Computed values

Within AM05, hP12-tungsten diboride (P6₃/mmc, no. 194) is found to have a G_iso of 241 GPa, a Young's modulus (isotropic average) of 586 GPa, a ν_iso of 0.214, a C11 of 624 GPa, a C12 of 156 GPa and a C13 of 199 GPa.

Within r²SCAN+rVV10, rock-salt strontium telluride (Fm3̄m, no. 225) is found to have a G_iso of 23.3 GPa, a Young's modulus (isotropic average) of 57.8 GPa, a ν_iso of 0.238, a C11 of 89.0 GPa, a C12 of 10.6 GPa and a C13 of 10.6 GPa.

Within HSE06, gadolinium orthoferrite (Pnma, no. 62) is found to have a G_iso of 89.5 GPa, a Young's modulus (isotropic average) of 233 GPa, a ν_iso of 0.298, a C11 of 300 GPa, a C12 of 143 GPa and a C13 of 143 GPa.

rock-salt titanium carbide was studied in HSEsol, where its G_iso equals 214 GPa, its Young's modulus (isotropic average) equals 514 GPa, its ν_iso equals 0.203, its C11 equals 587 GPa, its C12 equals 140 GPa and its C13 equals 140 GPa. As measured, it has a shear modulus of 186 GPa (single crystal, 298 K), a Young's modulus of 450 GPa (refractory fibre), a Poisson's ratio of 0.19, a C11 of 500 GPa (NaCl structure) and a C12 of 110 GPa (single crystal).

the iron vanadium oxide FeV₂O₄ (Fd3̄m, no. 227) was studied in optB88-vdW, where its G_iso equals 41.5 GPa, its Young's modulus (isotropic average) equals 116 GPa, its ν_iso equals 0.398, its C11 equals 229 GPa, its C12 equals 169 GPa and its C13 equals 169 GPa.

Within r²SCANh, CoCO3 (R-3c) is found to have a G_iso of 63.1 GPa, a Young's modulus (isotropic average) of 164 GPa, a ν_iso of 0.302, a C11 of 274 GPa, a C12 of 118 GPa and a C13 of 86.2 GPa.

magnesium ferrite (Imma, no. 74) was studied in BLYP, where its G_iso equals 70.5 GPa, its Young's modulus (isotropic average) equals 183 GPa and its ν_iso equals 0.295. Experiment gives MgFe2O4 (alloy, Fd-3m) a shear modulus of 80.1 GPa (ultrasonics at 300 MPa).

α-Li2IrO3 (C2/m) was studied in vdW-DF2, where its G_iso equals 46.5 GPa, its Young's modulus (isotropic average) equals 122 GPa, its ν_iso equals 0.311, its C11 equals 202 GPa, its C12 equals 78.0 GPa and its C13 equals 66.3 GPa.

Within vdW-DF-cx, perovskite calcium stannate is found to have a G_iso of 81.4 GPa, a Young's modulus (isotropic average) of 208 GPa, a ν_iso of 0.276, a C11 of 284 GPa, a C12 of 95.3 GPa and a C13 of 114 GPa. Measurements on it find a shear modulus of 88 GPa (powder, ultrasonic interferometry).

Within rVV10, indium nitride is found to have a G_iso of 51.6 GPa, a Young's modulus (isotropic average) of 135 GPa, a ν_iso of 0.310, a C11 of 194 GPa, a C12 of 90.4 GPa and a C13 of 73.4 GPa. Experiment gives it a C12 of 104 GPa (wurtzite, 300 K). Experiment gives InN (P63mc) a C11 of 225 GPa (film, grazing-incidence inelastic x-ray scattering) and a C13 of 108 GPa (film, grazing-incidence inelastic x-ray scattering).

lithium azide (C2/m, no. 12) was studied in r²SCANh, where its G_iso equals 16.9 GPa, its Young's modulus (isotropic average) equals 44.3 GPa, its ν_iso equals 0.314, its C11 equals 73.9 GPa, its C12 equals 21.3 GPa and its C13 equals 15.5 GPa.

lanthanum calcium oxyborate (Cm, no. 8) was studied in vdW-DF2, where its G_iso equals 39.9 GPa, its Young's modulus (isotropic average) equals 105 GPa, its ν_iso equals 0.311, its C11 equals 149 GPa, its C12 equals 59.5 GPa and its C13 equals 73.7 GPa.

lanthanum zirconate (Fd3̄m, no. 227) was studied in r²SCAN+D3, where its G_iso equals 90.5 GPa, its Young's modulus (isotropic average) equals 231 GPa, its ν_iso equals 0.277, its C11 equals 285 GPa, its C12 equals 116 GPa and its C13 equals 116 GPa. In the lab, La2Zr2O7 (Fd-3m) shows a shear modulus of 94.2 GPa (pyrochlore, ceramic, 298 K, fully dense value, ultrasonic pulse-echo), a Young's modulus of 204.6 GPa (polycrystal, 98.75% dense, ultrasonic reflection) and a Poisson's ratio of 0.268 (pyrochlore, 298 K, ultrasonic pulse-echo).

Within MS2, A15 V3Ge (Pm-3n) is found to have a G_iso of 68.0 GPa, a Young's modulus (isotropic average) of 183 GPa, a ν_iso of 0.346, a C11 of 327 GPa, a C12 of 133 GPa and a C13 of 133 GPa. As measured, it has a C11 of 297 GPa and a C12 of 104.2 GPa (single crystal, 300 K, ultrasonic pulse technique).

wakefieldite (cerium vanadate) was studied in PBE+U, where its G_iso equals 40.3 GPa, its Young's modulus (isotropic average) equals 106 GPa, its ν_iso equals 0.314, its C11 equals 170 GPa, its C12 equals 13.1 GPa and its C13 equals 67.2 GPa.

triclinic copper tungstate (P1̄, no. 2) was studied in HSE06, where its G_iso equals 53.1 GPa, its Young's modulus (isotropic average) equals 135 GPa, its ν_iso equals 0.273, its C11 equals 180 GPa, its C12 equals 101 GPa and its C13 equals 97.7 GPa.

CsH2PO4 (P21/m) was studied in HSE06+D3, where its G_iso equals 11.5 GPa, its Young's modulus (isotropic average) equals 30.1 GPa, its ν_iso equals 0.305, its C11 equals 90.9 GPa, its C12 equals 13.8 GPa and its C13 equals 10.4 GPa.

Within RPBE, gallium arsenide is found to have a G_iso of 39.0 GPa, a Young's modulus (isotropic average) of 94.8 GPa, a ν_iso of 0.214, a C11 of 92.5 GPa, a C12 of 36.5 GPa and a C13 of 36.5 GPa. As measured, it has a shear modulus of 46.6 GPa, a Young's modulus of 123 GPa, a Poisson's ratio of 0.25, a C11 of 122.1 GPa (zincblende) and a C12 of 53.8 GPa (zincblende, 300 K, recommended value).

Within revPBE, ytterbium telluride (Fm3̄m, no. 225) is found to have a G_iso of 25.1 GPa, a Young's modulus (isotropic average) of 60.4 GPa, a ν_iso of 0.201, a C11 of 86.5 GPa, a C12 of 7.3 GPa and a C13 of 7.3 GPa.

cubic Hf3N4 (I-43d) was studied in RPBE, where its G_iso equals 95.2 GPa, its Young's modulus (isotropic average) equals 242 GPa, its ν_iso equals 0.270, its C11 equals 327 GPa, its C12 equals 98.8 GPa and its C13 equals 98.8 GPa.

terbium tetraboride (P4/mbm, no. 127) was studied in RPBE, where its G_iso equals 138 GPa, its Young's modulus (isotropic average) equals 327 GPa, its ν_iso equals 0.183, its C11 equals 428 GPa, its C12 equals 74.4 GPa and its C13 equals 32.3 GPa.

Within PBE, scandium aluminate perovskite (Pnma, no. 62) is found to have a G_iso of 115 GPa, a Young's modulus (isotropic average) of 291 GPa, a ν_iso of 0.262, a C11 of 419 GPa, a C12 of 144 GPa and a C13 of 125 GPa. When it is measured, the shear modulus is 140 GPa (perovskite, isotropic aggregate value).

Within PBE+D3, CsCl-type CsI (Pm-3m) is found to have a G_iso of 7.55 GPa, a Young's modulus (isotropic average) of 18.8 GPa, a ν_iso of 0.243, a C11 of 24.0 GPa, a C12 of 6.3 GPa and a C13 of 6.3 GPa. In experiments on it, the shear modulus is 7.1 GPa (cubic, 293 K, polycrystalline average calculated from single-crystal elastic data), the Young's modulus is 18 GPa (cubic, polycrystal, 293 K), the Poisson's ratio is 0.26 (CsCl type), the C11 is 24.6 GPa (CsCl structure, 298 K, adiabatic) and the C12 is 6.7 GPa (300 K).

Within BEEF-vdW, hcp gadolinium (P6₃/mmc, no. 194) is found to have a G_iso of 21.3 GPa, a Young's modulus (isotropic average) of 52.6 GPa, a ν_iso of 0.236, a C11 of 65.1 GPa, a C12 of 22.3 GPa and a C13 of 15.0 GPa. Measurements on Gd (P63/mmc) find a shear modulus of 21.8 GPa (α, hcp, 300 K), a Young's modulus of 54.8 GPa (hexagonal), a Poisson's ratio of 0.259 (α (hcp)), a C11 of 66.7 GPa (α, hcp, single crystal, 298 K, adiabatic), a C12 of 25.59 GPa (quoted from Palmer) and a C13 of 21.32 GPa (hexagonal, single crystal, 298 K).